Calculated properties

compound  space group  case  theory  remark  result  experimental value
monoclinic NiLi5Si2O8  C2  -  PBE+U  -  lattice parameter along the a axis 7.329 Å; b 7.415 Å; lattice parameter c 6.268 Å; angle between the a and c axes of the conventional cell 90.20 °  -
Hf2ZrTiN4  R3m  -  DFT-PBE  -  DOS near E_F (about ±0.2 eV) 0.317 states/eV per atom  -
rhombohedral AlGaIn2O6  R3  +4.5% (10-10) biaxial strain, out-of-plane dimension fixed  HSE03  -  theoretical minimum vertical band gap 2.933 eV  -
rhombohedral Al3YO6  R3  -  r²SCAN+D3(BJ)  -  electron effective mass 0.48 m_0  -
β-indium monoselenide  -  -  rev-vdW-DF2  -  theoretical minimum vertical band gap 0.204 eV  band gap 1.27 eV (300 K, optical absorption)
triclinic Cs4H4Se3SO16  P1  -  DFT-PBEsol  -  lattice parameter along the a axis 5.978 Å; b 8.302 Å; lattice parameter c 10.04 Å; volumetric mass density 3.661 g cm⁻³; mean NN distance 1.620 Å; distance from sulfur to the closest atom in its first coordination shell 1.450 Å  -
Sr2SnNbO6  P4/mmm  -  DFT-r2SCAN  -  DOS near E_F (about ±0.2 eV) 0.324 states/eV per atom  -
MgAgAs-type NiErSb  -  -  DFT-r2SCAN  -  average band velocity magnitude at E_F 1.209 10⁵ m/s; max. atomic spin moment m_s 2.946 μB  -
cubic OsMgSr2O6  Fm-3m  shear strain of +6.75% between the [110] and [001] directions  PET-OMat-S (machine-learned potential)  -  E_strained − E_unstrained 7.387 meV atom⁻¹; shear stress 4.458 GPa  -
rhombohedral Sn3Ge7  R3m  -  PET-OMat-S (machine-learned potential)  -  E_form 0.07 eV per atom  -
tetragonal PbPt2YP  P4/nmm  -  DFT (LDA)  doubtful: it includes the strain energy of another functional's geometry  E_form -0.63 eV per atom  -
MoSi2-type AlAu2  -  uniaxially strained by -3% along [001]  EAM (force field)  -  E_strained − E_unstrained 2.492 meV atom⁻¹; axial stress under uniaxial loading (tensile positive) -1.780 GPa  -
orthorhombic PdCo3  Imm2  spins antiparallel between neighbouring (100) planes  LAK  -  theoretical band gap 0.00 eV  -
monoclinic GaAuSSe  Cm  -  r²SCAN+D3(BJ)  -  average band velocity magnitude at E_F 2.868 10⁵ m/s  -
trigonal Al2InSrAs  P3m1  -  MACE-MPA-0 (machine-learned potential)  without LO-TO splitting  highest-frequency Γ mode without LO–TO splitting 219 cm^-1  -
RuNiAgAl2  I4mm  -  WC  -  DOS near E_F (about ±0.2 eV) 0.502 states/eV per atom  -
monoclinic Zr3HfO8  Pm  -  MACE-MPA-0+D3(BJ) (machine-learned potential)  -  average volume per atom 12.1 Å³ per atom  -
orthorhombic GaIn3As4  Pmm2  -  r²SCAN+rVV10  -  average volume per atom 26.7 Å³ per atom  -
rhombohedral Al2Cu3Ni2  R3m  -3% (0001) biaxial strain, out-of-plane dimension fixed  DFT-PBEsol  doubtful  avg. in-plane stress (+ = tension) -12.77 GPa  -
zinc-blende GaAs  F-43m  +1% biaxial strain in the (001) plane  SevenNet-0 (machine-learned potential)  without LO-TO splitting  highest-frequency Γ mode without LO–TO splitting 216 cm^-1  unstrained GaAs (F-43m): highest zone-centre phonon 268.2 cm⁻¹ (far-infrared ellipsometry)
cubic indium(III) fluoride  Pm-3m  lattice fixed to that of ScF3  DFT-PBE  without LO-TO splitting  highest-frequency Γ mode without LO–TO splitting 632 cm^-1  -
C15 Al2Ca  Fd-3m  pressure: 2 GPa  DFT-PBEsol  without LO-TO splitting  highest-frequency Γ mode without LO–TO splitting 381 cm^-1  -
cubic Ni4CdZnO8  F-43m  -  DFT-PBEsol  -  DOS near E_F (about ±0.4 eV) 0.533 states/eV per atom; spin polarization P close to the Fermi level 74.90 %; max. atomic spin moment m_s 0.730 μB  -
CoSnAs6O18  P1  -  PBE+U  -  lattice parameter along the a axis 6.944 Å; b 7.110 Å; lattice parameter c 10.16 Å  -